NHS2O4Cl2 (P21/c): theory against experiment

### Volume
| source | value | notes |
|---|---|---|
| r2SCAN+rVV10 | 15.99 Å³/atom | calculated |
| experiment | 16.59 Å³/atom | diffraction |